Computed values

HISS predicts that WCoIr in Imm2 (remark: doubtful: it relaxed to a cell whose proportions differ from the given one's by over 8%) has a mean atomic volume of 14 Å^3/atom.

DFT (r2SCAN) gives HgMg3Se4 in P-43m a directionally averaged hole effective mass (harmonic mean) of 0.430 m_0.

PBEsol+D3 predicts that hexagonal SrMgSi4 in P6/mmm has a near-Fermi-level density of states (DOS, window half-width ≈ 0.2 eV) of 0.467 states/eV per atom.

HSE06+D3(BJ) predicts that trigonal ZrTiSe2Te2 in P3m1 (uniaxial [11-20] strain of -1%) has a mean atomic volume of 24 Å^3/atom.

DFT (r2SCAN) gives trigonal GeHgS2 in P-3m1 a crystallographic density Dx of 6.109 g cm⁻³, a ⟨dNN⟩ of 2.660 Å, a cell parameter a of 3.415 Å, a lattice parameter c of 9.079 Å and a mean distance between the germanium site and the 6 closest atoms of 2.409 Å.

PET-MAD-S 1.6 (machine-learned potential) gives trigonal K4SeSO6 in P3m1 (-2% (0001) biaxial strain) a strain energy of 3.083 meV per atom and an average in-plane stress (tensile positive) of -1.361 GPa.

Stillinger-Weber (force field) predicts that Hg2Zn3S2Te3 in Imm2 has a bulk modulus B of 67 GPa.

r2SCAN+D3(BJ)-ATM predicts that orthorhombic Bi2SO6 in Ccce has a ΔHf of -1.5 eV/atom.

rigid-ion Morse (force field) gives rutile GeO2 in P42/mnm (+2% biaxial strain in the (110) plane) a mean atomic volume of 10 Å^3/atom. In experiments on unstrained GeO2 (P42/mnm), the volume is 9.26 Å³/atom (diffraction).

DFT (r2SCAN) predicts that rhombohedral B3Al2P2Sb3 in R3m has a crystallographic density Dx of 4.450 g cm⁻³, a ⟨dNN⟩ of 2.237 Å, a cell parameter a of 3.772 Å, a lattice parameter c of 46.68 Å and a mean distance between the boron site and the 4 closest atoms of 2.273 Å.

DFT (PBEsol) predicts that K2RbSc3S6 in Cm (remark: doubtful) has an electron effective mass of 0.76 m_0.

DFT (r2SCAN) predicts that tetragonal CuAgCdSiTe4 in I-4 has a mean atomic volume of 30 Å^3/atom.